With r²SCAN, we obtain for W2CoGe3Si3 (No. 107) a DOS within ~0.2 eV of E_F of 0.183 states/eV per atom. With LDA, we obtain for Al2Ta3Ti3C4 (No. 156) (remark: doubtful: it includes the strain energy of another functional's geometry) an E_f of -0.7 eV per atom. With MACE-MPA-0 (machine-learned potential), we obtain for Cu4NiCo3 (No. 5) a VRH shear modulus G of 73.49 GPa, a Hill Young's modulus E_H of 191.5 GPa, a Hill-averaged Poisson ratio of 0.303, an aggregate compressional wave velocity V_P of 5.409 km/s, a shear sound speed (polycrystalline) of 2.876 km/s and a Debye characteristic temperature from elastic data of 424.6 K. When unstrained AlLaO3 (Pm-3m) is measured, the volume is 11.11 Å³/atom (diffraction). With PBE, we obtain for cubic perovskite AlLaO3 (uniaxial [110] strain of -3%) an average volume per atom of 11 Å^3/atom. With PET-OMat-S (machine-learned potential), we obtain for Mg2OsH6 (Fm-3m) (+3% biaxial strain in the (111) plane, other dimensions held) an energy relative to the unstrained structure of 7.782 meV per atom and an average in-plane normal stress (+ tensile, − compressive) of 4.471 GPa. Calculations on HgPbS2 (No. 166) with PBEsol (remark: doubtful: it includes the strain energy of another functional's geometry) yield an E_f of -0.3 eV per atom. Calculations on CsCl-type CdSr with r²SCAN yield a DOS within ~0.2 eV of E_F of 0.686 states/eV per atom and an average Fermi velocity of 6.308 10⁵ m/s. Calculations on Si3GeC2 (Cc) with PBEsol yield an average volume per atom of 13 Å^3/atom. Calculations on an atomically thin sheet of HfSSe with PBEsol yield an E_vac − E_CBM of 5.1 eV. With PBEsol, we obtain for TaScO4 (No. 36) (under 15 GPa pressure) a first-shell O bond distance (max.) of 2.155 angstrom and a (V − V_0)/V_0 of -11.21 %. Calculations on MgGeN2 (No. 160) ((0001) biaxial strain, ε = -1.6%) with PBEsol (remark: without LO-TO splitting) yield a maximum zone-center phonon frequency (no LO-TO splitting) of 837 cm-1. Calculations on Al2InAsP2 (No. 8) with PET-MAD-S 1.6 (machine-learned potential) yield a K_0 of 69 GPa. With r²SCAN+rVV10, we obtain for NbTaPdSe6 (No. 8) ((001) biaxial strain, ε = -0.75%) a first-shell Ta bond distance (max.) of 2.734 angstrom and an ε_⊥ (normal to the (001) plane) of 0.256 %. Calculations on TaLi2PO6 (No. 148) with rSCAN yield an electron effective mass of 1.23 m₀. With SevenNet-l3i5 (machine-learned potential), we obtain for Al3Cu3Co2 (No. 187) a VRH shear modulus G of 43.71 GPa, a Hill Young's modulus E_H of 117.7 GPa, an elastic stiffness constant C11 of 204.9 GPa, an elastic stiffness constant C12 of 131.0 GPa, an elastic stiffness constant C13 of 61.62 GPa and an elastic stiffness constant C33 of 233.4 GPa. Calculations on Ni2Pd3Co (No. 12) (-4.5% strain along [001], no Poisson relaxation) with PBEsol yield a DOS within ~0.2 eV of E_F of 1.162 states/eV per atom, a spin polarization around the Fermi energy of -73.01 % and a maximum local spin moment of 1.869 μB. Calculations on GeSiC2 (No. 115) with PBEsol yield a static relative permittivity of 11. Calculations on Mo2TaN3 (No. 12) (under 7.5 GPa pressure) with PBE yield a cell length a of 5.439 angstrom, a lattice parameter b of 9.221 angstrom, a c of 5.192 angstrom, a density of 11.21 g/cc, a mean nearest-neighbour (NN) spacing of 2.125 angstrom and a mean distance between the molybdenum site and the 6 closest atoms of 2.198 angstrom. Calculations on 6H-SiC (P63mc) (started as P63mc) with PET-OMat-S (machine-learned potential) yield a total energy with respect to the C2/m structure of -725.0 meV per atom. With PBE, we obtain for Pb2STe (No. 12) an average volume per atom of 31 Å^3/atom. With PBEsol, we obtain for FePt (No. 166) ((0001) biaxial strain, ε = -2%) (remark: not the ground state; doubtful) an energy relative to the unstrained structure of 18.22 meV per atom. Calculations on Ti2SnSrO6 (No. 123) with MACE-MPA-0 (machine-learned potential) yield an average volume per atom of 12 Å^3/atom. In the lab, InSe (layered) shows a band gap of 1.29 eV (indirect). With LDA, we obtain for InSe (No. 216) a calculated energy band gap of 0.0 eV. With PBE, we obtain for BAl3Sb2As2 (No. 38) an E_f of 0.0 eV per atom.